Computed values

AgLi2AsSe4 (I-42m) by DFT (r2SCAN) => Debye temperature from elastic constants 185.0 K
Hf5VC2N4 (P3m1), neutral C vacancy (next to 3 Hf and 3 V), 48-atom cell by DFT (r2SCAN) (remark: doubtful: the cells may be in different spin or electronic states, so their differences needn't come from the stated change) => electronic DOS in a window of about ±0.4 eV centered on the Fermi energy 0.290 states/eV per atom
Hf5TiN6 (P-6m2) by DFT (r2SCAN) => electronic DOS in a window of about ±0.4 eV centered on the Fermi energy 0.243 states/eV per atom
VZr2Hf2S10 (C2/m), substitutional Ti on the Zr site, on 1 of 4 sublattice sites by vdW-DF-cx => total spin magnetic moment of the cell 2 Bohr magnetons, highest spin magnetic moment among all atomic sites 1.063 Bohr magnetons
InAgMgSe3 (Cm) by hybrid DFT (HSE06) => cell volume per atom 27.6 Å3/atom
Pd6MnMg (I4mm), (100) surface, 3.9-Å-thick slab by DFT (r2SCAN) (remark: doubtful: it includes the strain energy of another functional's geometry) => surface energy γ 1.64 J/m^2
Hg2CdMgTe4 (P-42m), substitutional Al on the Cd site, on 1 of 4 sublattice sites by rSCAN (remark: doubtful: it includes the strain energy of another functional's geometry) => ΔE_sub 0.74 eV
SnPb3S2Se2 (Pmm2), neutral vacancy on the Pb sublattice (site 2 of 3), 32-site supercell, all Δμ = 0 relative to the elemental phases by DFT (r2SCAN) => defect formation enthalpy ΔHf 2.21 eV
Al4CoRh2Ir (R-3m), (11-20) surface, 8.3-Å-thick slab by hybrid DFT (HSE06) => calculated band gap 0.00 eV
Mn2Ga2Se5 (P-3m1), sheet, 2 layers by hybrid DFT (HSE06) (remark: not the ground state) => highest spin magnetic moment among all atomic sites 4.596 Bohr magnetons
AgMg3Ba2 (R-3m), neutral vacancy on the Mg sublattice, cell size N_atoms = 24 by TASK => electronic DOS in a window of about ±0.4 eV centered on the Fermi energy 0.722 states/eV per atom
Al2NiCo5Nb4 (Amm2) by DFT (r2SCAN) => Debye temperature from elastic constants 467.5 K
MnPbAg2Cl6 (R-3) by PET-OMat-S (machine-learned potential) => c44 6.04 GPa, ν_VRH 0.417, aggregate compressional wave velocity VP 2.973 km/s, S-wave velocity of the polycrystalline material 1.121 km/s, Debye temperature from elastic constants 126.7 K
Cd2Mg2S3Se (Cm) by DFT (r2SCAN) => cell volume per atom 24.8 Å3/atom
Bi2OS2 (Cmme), substitutional Sb on the S site (4-fold site), on 1 of 12 sublattice sites by HSE06+D3(BJ) (remark: doubtful: a missing or small moment may come from starting with too little spin, or none) => calculated largest spacing between adjacent energy levels near the Fermi level 0.416 eV, calculated ε(lowest unoccupied) − ε(highest occupied) 0.000 eV, total spin magnetic moment of the cell 0.000 Bohr magnetons, highest spin magnetic moment among all atomic sites 0.000 Bohr magnetons [experimental value: Bi2OS2 (P4/nmm): optical gap = 0.99 eV (from a Tauc plot that assumes a direct transition, at an unstated temperature, by diffuse reflectance, on a powder)]
Fe5Co6Ga (Immm), neutral Fe-on-Co antisite (next to 6 Co, 6 Fe and 2 Ga), 24-atom cell, from the pure elements by MACE-MPA-0 (machine-learned potential) => defect formation enthalpy ΔHf 0.14 eV